Calculated properties

| Compound | Symmetry | Theory | Remark | Result | lab value |
|---|---|---|---|---|---|
| froodite (PdBi₂) | - | r2SCAN+rVV10 | - | net spin moment 0.00 μB per atom | - |
| Ti2IrH2 | I4/mmm | r²SCAN | - | density 9.45 g/cm³; signed distance to the hull of all other phases (positive above) 0 meV atom⁻¹; E_coh 4.94 eV per atom; DOS at EF 0.46 per eV per atom | - |
| Ca2GeO4 | Pnma | HSE | - | volume per atom 14.5 Å³ per atom | volume 14.46 Å³/atom (295 K, diffraction) |
| tetragonal KN₃ | I4/mcm, no. 140 | r²SCAN | - | net spin moment 0.00 μB per atom | - |
| ScPtSi | Pnma | GGA-PBE | - | volume per atom 16.8 Å³ per atom | - |
| AgCuHgI2Br2 | C2 | HSE | - | calculated Eg 1.74 eV | - |
| wolframite-type ScTaO₄ | P2/c, no. 13 | r2SCAN+rVV10, averaged at 300 K | - | mean hole effective mass mh* 3.464 m0 | - |
| RaBaNH | R3̄m, no. 166 | G0W0 with spin-orbit coupling | - | calculated Eg 1.84 eV | - |
| PmInTe₂ | R3̄m, no. 166 | r²SCAN | 4f levels left out | calculated lowest direct bandgap 0.96 eV | - |
| orthorhombic Li₄SnS₄ | - | GW (G0W0@r2SCAN) | - | calculated Eg 4.28 eV | band gap 3.54 eV (orthorhombic) |
| La₄SnSe₃ | Pm3̄m, no. 221 | r2SCAN+rVV10 | - | volume per atom 30.1 Å³ per atom | - |
| InS | Pnnm, no. 58 | r2SCAN, averaged at 300 K | - | mean hole effective mass mh* 0.62 m0 | - |
| defect chalcopyrite CdAl2Te4 | I-4 | r²SCAN | - | formation energy from the elements -0.59 eV per atom | - |
| KLaRu₄P₄ | P4/mmm, no. 123 | r²SCAN | - | net spin moment 0.00 μB per atom | - |
| CaMgGaN | Pmmn, no. 59 | r2SCAN+rVV10, for the best-conducting or the mean polarisation | - | ħω_p of the lowest plasmon (most conductive polarisation or polarisation average) 3.80 eV | - |
| K2Lu2SnO6 | Cmcm | r²SCAN | - | calculated Eg 3.47 eV | - |